- Na2Zn3Te4 (P-43m, cubic): PBEsol+D3(BJ) (remark: doubtful: it includes the strain energy of another functional's geometry) formation energy per atom -0.33 eV per atom
- ZrSSe, 2D sheet, double layer, interlayer rotation 180°, S–S eclipsed across the interface: r²SCAN+rVV10 (remark: doubtful) VBM depth below vacuum 6.26 eV
- Ge2SbBiSe5, 2D sheet, bilayer, one layer rotated by 180°, Se directly above Sb: DFT-HSE06 VBM depth below vacuum 5.34 eV
- VSnSe4 (P2/m): PBE+D3(BJ) magnetic moment 0.13 μ_B/atom
- TiSnO4 (Cmmm, orthorhombic), (1,1) superlattice: PET-OMat-S (machine-learned potential) K_0 187 GPa
- MoWGe2Si2 (Aem2, orthorhombic), (2,2) superlattice: MACE-MPA-0 (machine-learned potential) formation energy per atom -0.22 eV per atom
- Cs2CdPbBr3Cl3 (R-3m, rhombohedral), (2,2) superlattice: PET-OMAD-S (machine-learned potential) volume 33.9 Å^3/atom
- Li2VS2 (Fmm2, orthorhombic): DFT-PBEsol magnetic moment 0.37 μ_B/atom
- CdMgZn2S4 (P-42m, tetragonal): PET-MAD-S 1.6 (machine-learned potential) formation energy per atom -1.12 eV per atom
- Ni2SnBi (P-6m2), 1 + 1 superlattice: MACE-MPA-0 (machine-learned potential) Debye temperature from elastic wave velocities 258.8 K
- InGaSb2 (P3m1), 4 + 4 superlattice: WC (remark: doubtful: it includes the strain energy of another functional's geometry) formation energy per atom -0.07 eV per atom
- CoPtAl2 (P21, monoclinic): DFT-PBEsol formation energy per atom -0.73 eV per atom
- ordered CuCl0.5Br0.5 (Pmc21, orthorhombic): DFT-HSE06 calculated bandgap energy 1.72 eV
- TiCrNi2Sb2 (R3m, rhombohedral): DFT-PBEsol formation energy per atom -0.29 eV per atom
- SnPbSSe (P3m1, trigonal), (2,2) superlattice: vdW-DF-cx (remark: doubtful) electronic density of states near the Fermi level (within about 0.4 eV) 0.098 states/eV per atom
- OsAsP (P2/m, monoclinic), (1,1) superlattice: DFT (LDA) volume 15.4 Å^3/atom
- GeSc2Se2Te2, 2D sheet, bilayer, 0° twist, Se atop Ge: rev-vdW-DF2 calculated bandgap energy 0.00 eV
- ScSbSeTe2, 2D sheet, bilayer, 0° twist, Te atop Te: PBE+D3(BJ) interlayer binding energy of the bilayer 0.279 J/m2
- ordered MnAs0.5P0.5 (Pmc21, orthorhombic), (1,1) superlattice: DFT-r2SCAN calculated bandgap energy 0.00 eV
- wurtzite gallium mononitride (P63mc, hexagonal): GLLB-SC electron effective mass 0.18 m0 [experiment: electron mass 0.22 m_e (300 K, experimental literature value)]
- ordered InSe0.5S0.5, 2D sheet, bilayer, one layer rotated by 180°, Se directly above In: HSE06@PBE (remark: doubtful) VBM depth below vacuum 6.50 eV
- NbWS2Se2 (Pm, monoclinic), (1,1) superlattice: PBE+D3(BJ) electronic density of states near the Fermi level (within about 0.4 eV) 0.367 states/eV per atom
- tungsten(IV) sulfide, 2D sheet, double layer, interlayer rotation 180°, S–S eclipsed across the interface: DFT (LDA) calculated bandgap energy 1.73 eV
- Sn4S2SeTe (Pm, monoclinic): PET-OMat-S (machine-learned potential) formation energy per atom -0.39 eV per atom